First-principles data

r2SCAN0 predicts that P1 S4 Tl3 in Pnma, no. 62 has a computed band gap of 3.78 eV. Measurements on it find a band gap of 2.2 eV (from P K emission and absorption edges, error 0.3 eV, X-ray emission and absorption). DFT-PBEsol predicts that Bi2 O6 Sr1 in P$\bar{3}$1m, no. 162 has a computed least direct gap of 1.60 eV. r2SCANh predicts that defect chalcopyrite ZnGa$_2$S$_4$ in I$\bar{4}$, no. 82 has a volume of 20.9 Å³/atom. DFT-PBE predicts that rocksalt NaI has a volume of 34.8 Å³/atom. In experiments on NaI (Fm-3m), the volume is 33.90 Å³/atom (diffraction). PBE+U gives O4 V1 Y1 in I4$_1$/amd, no. 141 a lattice constant a of 7.189 Å and a lattice constant c of 6.322 Å. In the lab, O4 V1 Y1 (I41/amd) shows a = 7.144 Å (tetragonal). DFT-r2SCAN gives Nb a volume of 18.0 Å³/atom. In experiments on Nb (Im-3m), the volume is 18.07 Å³/atom (diffraction). r2SCAN+D4 gives S3 Sn1 Tl2 in C2/m, no. 12 a computed least direct gap of 1.18 eV. In experiments on it, the band gap is 1.44 eV (monoclinic). r2SCANh predicts that diamond (C) has a computed band gap of 5.09 eV. Experiment gives it a band gap of 5.5 eV (diamond, 300 K). vdW-DF2, Reuss's bound, as under hydrostatic pressure gives delta-AlO(OH) in Pmn2$_1$, no. 31 a bulk modulus of 98 GPa. Measurements on it find a bulk modulus of 162.9 GPa (single crystal, Brillouin scattering). revPBE+D3 gives Ba(IO$_3$)$_2$·H$_2$O in C2/c, no. 15 a formation energy of -1.04 eV/atom. Experiment gives it a formation enthalpy of -1337 kJ/mol for Ba(IO3)2(H2O) (monoclinic, 298 K). HSEsol predicts that rocksalt BaS in Fm$\bar{3}$m, no. 225 has an isotropic shear modulus of 27.1 GPa, an isotropic Young's modulus of 68.4 GPa, an isotropic Poisson's ratio of 0.261, an elastic constant C11 of 106 GPa, an elastic constant C12 of 18.4 GPa and an elastic constant C13 of 18.4 GPa. r2SCAN0 predicts that stibnite Sb$_2$S$_3$ in Pnma, no. 62 has an isotropic shear modulus of 12.9 GPa, an isotropic Young's modulus of 32.0 GPa, an isotropic Poisson's ratio of 0.239, an elastic constant C11 of 19.5 GPa, an elastic constant C12 of 11.6 GPa and an elastic constant C13 of 7.7 GPa. mTASK gives NbBr5 in P-1 (on the r2SCAN+rVV10 structure) a computed band gap of 2.27 eV. In experiments on NbBr5 (phase not stated), the band gap is 2.0 eV. DFT-HSE06 predicts that chalcopyrite LiGaTe$_2$ in I$\bar{4}$2d, no. 122 has a computed least direct gap of 2.57 eV. Measurements on it find a band gap of 2.41 eV. mBJ gives CsInTe2 in C2/c (on the r2SCAN+rVV10 structure) a computed least direct gap of 2.21 eV. revPBE+D3 predicts that YbCd6 in I23 has a lattice constant a of 15.419 Å. As measured, YbCd6 (I23) has a = 15.638 Å (diffraction).